We ran r2SCAN on orthorhombic Ni₃Zr₂HfMg₃ (space group Amm2) and found that its energy of formation is -0.18 eV/atom.
We ran r2SCAN on the (110) surface plane of tetragonal Sn₄Au₅Cu (space group I4) (5.9 Å thick film) and found that its surface energy is 0.49 J/m2.
We ran r2SCAN on the (010) surface plane of orthorhombic BiWSc₂O₈ (space group Cmmm) (3.4 Å thick film) and found that its mean distance to the nearest neighbour is 1.993 Å, its distance between the film's outermost nuclei is 2.570 Å and its shortest distance between two atoms is 1.894 Å.
When Na9Ta2VTe12 (space group P3m1) is calculated with r2SCAN+D3(BJ)-ATM, the mean electron mass is 0.83 m_e.
We ran PBEsol on Ti substituting for Zr in HfZrAg (space group I4mm) (1 in 9) and found that its substitution energy is 0.27 eV.
When monoclinic ScY₇O₁₂ (space group Pm) is calculated with LAK (remark: doubtful), the hole mass (harmonic mean over directions) is 1.538 m_e.
We ran vdW-DF on ZrNbZn6 (space group P4/mmm) and found that its density of states within about 0.4 eV of the Fermi level is 0.539 states/eV per atom.
We ran rev-vdW-DF2 on a neutral Ta vacancy (site 2 of 3) in Ta5Ru6Pt (space group C2/m) (24-atom cell) and found that its density of states within about 0.4 eV of the Fermi level is 0.632 states/eV per atom.
We ran r2SCANh on ferroelectric LiNbO3 (space group R3c) and found that its calculated widest gap near the Fermi level is 4.836 eV and its calculated gap between filled and empty levels is 4.836 eV. As measured, it has a band gap of 4.0 eV (approximate).
We ran PBEsol on RbK2I3 (space group Immm) and found that its calculated band gap is 3.83 eV.
We ran HSE06 on Ge-site Si in tetragonal ZrNi₂Ge₂ (space group I4/mmm) (site fraction 1/10) and found that its substitution energy is -0.63 eV.
We ran SOGGA11 on Ga substituting for Sn in Nb6FeSn2 (space group P31m) (1 in 6) and found that its density of states within about 0.4 eV of the Fermi level is 0.785 states/eV per atom.
When the (100) surface plane of tetragonal Al₂CaSe₄ (space group I422) (11.2 Å thick film) is calculated with mTASK, the calculated band gap is 4.78 eV.
We ran PBEsol on a neutral C-site vacancy in cubic Ti₃MgC (space group Pm3̄m) (40-atom supercell) and found that its density of states within about 0.4 eV of the Fermi level is 0.762 states/eV per atom.
When the (110) surface plane of tetragonal Sc₄PS₄ (space group I4/m) (5.8 Å thick film) is calculated with PBEsol, the surface energy is 1.19 J/m2.
We ran r2SCAN on a neutral F vacancy (site 3 of 3) in AgSnF6 (space group P-1) (32-atom cell) and found that its mean outward shift of the defect site's first shell of neighbours is 0.309 Å and its largest shift of a host atom is 0.772 Å.
We ran PBEsol on monoclinic Gd₂SCl₄ (space group C2/c) and found that its volume is 22.9 Å³/atom.
We ran r2SCAN on a neutral Cu-site vacancy (site 2 of 2) in triclinic Cu₂MgP₂O₈ (space group P1) (26-atom supercell) and found that its mean outward shift of the defect site's first shell of neighbours is 0.106 Å and its largest shift of a host atom is 0.326 Å.
When the (311) surface of Mn3Ge (space group Pm-3m) (5.4 Å film) is calculated with optPBE-vdW (remark: doubtful: it includes the strain energy of another functional's geometry), the surface energy is 1.94 J/m2.
When monoclinic ordered CdSiP₀.₅As₁.₅ (space group C2) is calculated with vdW-DF3-opt2, the mean electron mass is 0.06 m_e.
We ran BLYP on NiAg2Cu3Ir (space group Cm) and found that its density of states within about 0.4 eV of the Fermi level is 0.908 states/eV per atom.
We ran r2SCAN on Na substituting for K in Fr2KAlCl6 (space group Fm-3m) (1 in 4) and found that its substitution energy is 0.44 eV.
When the (100) surface plane of monoclinic B₅As₃Sb₂ (space group C2) (7.8 Å thick film) is calculated with PBEsol, the ionization energy is 5.13 eV.
When Ge-site As (next to 1 C) in orthorhombic ordered Ge₂.₅Si₄.₅C (space group Pmm2) (site fraction 1/20) is calculated with PBEsol, the substitution energy is 0.49 eV.
We ran PBEsol on rhombohedral NiCo₃Fe₃ (space group R3m) and found that its net moment is 1.77 μB/atom.
We ran r2SCAN+D3(BJ) on F-site O (site 1 of 2) in monoclinic MoMgF₆ (space group C2/m) (site fraction 1/24) and found that its substitution energy is 0.52 eV.
When monoclinic Ag₃SF₂ (space group C2/m) is calculated with vdW-DF-C09, the density of states within about 0.4 eV of the Fermi level is 0.266 states/eV per atom.
When cubic AlIrV₆ (space group Pm3̄) is calculated with HSE06, the density of states within about 0.4 eV of the Fermi level is 0.637 states/eV per atom.
When a neutral I-site vacancy (5-fold site) in tetragonal PdRb₂I₆ (space group I4/m) (36-atom supercell) is calculated with HSE03, the net spin moment of the cell is 1 μB and the largest spin moment on one atom is 0.336 μB.
We ran HSE06 on the (100) surface of CaZnGa3 (space group I-4m2) (8.3 Å film) and found that its work function is 3.90 eV.
We ran HSE06 on Bi-site As (site 1 of 2) in triclinic TaBiO₄ (site fraction 1/4) and found that its calculated widest gap near the Fermi level is 4.167 eV and its calculated gap between filled and empty levels is 4.167 eV. As measured, undoped TaBiO4 (P-1) has a band gap of 2.77 eV (powder, UV-visible diffuse reflectance).
When tetragonal ordered Cd₀.₇₅Zn₀.₂₅Se (space group I4̄2m) is calculated with PET-OMat-S (machine-learned potential), the bulk modulus is 46 GPa.